## CaSc2O4 [Fd-3m], temperature: 300
DFT (r2SCAN) results
κL along the highest-κ direction at room temperature (r2SCAN, BTE): 13.59 W/mK
directionally averaged lattice thermal conductivity κl at room temperature for a monoisotopic composition (Peierls–Boltzmann equation, r2SCAN): 13.65 W/mK
proportion of heat-carrying phonon scattering due to four-phonon interactions in an r2SCAN BTE calculation at room temperature: 3.1 %
MFP below which phonons contribute 50% of κ_lat at room temperature (r²SCAN, BTE): 62.2 nm
κL along a at room temperature (BTE, r2SCAN): 13.59 W/mK
b-axis κl at room temperature obtained by solving the BTE with the r²SCAN functional: 13.59 W/mK

## zincblende BAs
HISS results
theoretical HISS band gap: 2.16 eV
theoretical smallest vertical gap relative to the band gap Eg, both from HISS: 2.38 eV
lab value: band gap = 1.82 eV (cubic (zinc blende), single crystal, 300 K, UV-visible absorption)